Calculations on orthorhombic TaNbO5 [Pmn2_1] with PBE yield a volume per atom of 14.2 Å^3/atom.
With r2SCAN, we obtain for tetragonal ZrTaCN [P4/mmm] a θ_D from the mean sound velocity of 614.0 K.
Calculations on rhombohedral SnSi6C7 [R3m] (+2% (0001) biaxial strain) with PBEsol yield an average electron effective mass of 0.39 m_0.
With PBEsol, we obtain for trigonal Cu2InGaO4 [P-3m1] (uniaxial strain ε = -2% along [0001]) a unit-cell edge length a of 3.165 Å, a lattice parameter c of 11.31 Å, a ρ of 6.358 g/cc, an average nearest-neighbor distance ⟨d_NN⟩ of 1.882 Å, a shortest In nearest-neighbour distance of 2.139 Å and a d_max from In to its first coordination shell of 2.139 Å.
With PBE, we obtain for trigonal Ti2S2SeTe [P3m1] a calculated band gap E_g of 0.00 eV.
Calculations on a two-dimensional (2D) nanosheet of GaAlTe2 (ε_biax = +1.6% in plane) with r2SCAN (remark: doubtful) yield an electron affinity (EA) of 3.63 eV.
With optB88-vdW, we obtain for tetragonal PbZnSTe [P4/mmm] (P = 0.5 GPa) an electronic DOS in a window of about ±0.2 eV centered on the Fermi energy of 0.366 states/eV per atom and an average Fermi velocity of 5.242 10⁵ m/s.
Calculations on orthorhombic PbSnS2 [Pmn2_1] with LDA yield a volume per atom of 23.7 Å^3/atom.
Calculations on monoclinic ScInAl2N4 [P2/m] with PBEsol yield a unit-cell edge length a of 5.247 Å, a unit-cell edge length b of 3.058 Å, a lattice parameter c of 5.324 Å, a ρ of 5.553 g/cc, an average nearest-neighbor distance ⟨d_NN⟩ of 2.108 Å and a lattice angle β of the conventional cell of 109.2 degrees.
With PBEsol, we obtain for monoclinic Sn3GeO8 [C2/m] (uniaxial strain ε = -3% along [100]) an average electron effective mass of 0.17 m_0.
With PW91, we obtain for tetragonal Pt2NiCu9 [P4/mmm] (-2% (110) biaxial strain) an E_strain of 7.733 meV/atom and a ⟨σ_∥⟩ (tension positive) of -5.478 GPa.
Calculations on tiemannite (HgSe) (P = 2 GPa) with PBE yield a volume per atom of 29.5 Å^3/atom. As measured, HgSe (F-43m) at ambient pressure has a volume of 27.98 Å³/atom (diffraction).
With PET-MAD-S 1.6 (machine-learned potential), we obtain for Mg2Cd2Se3Te [Cm] an E_form of -1.03 eV atom⁻¹.
With HSE06, we obtain for a sheet of YI3 (on the lattice of SbI3) a calculated smallest direct gap of 4.168 eV.
Calculations on In3Ga3NAs5 [Pm] (+1.6% uniaxial strain along [001]) with MS2 yield an E_strain of 2.199 meV/atom and a σ (uniaxial, tension positive) of 1.932 GPa.
With PBE, we obtain for Mg4Se3Te [Cm] (+1.5% biaxial strain in the (001) plane) a calculated smallest direct gap of 2.187 eV.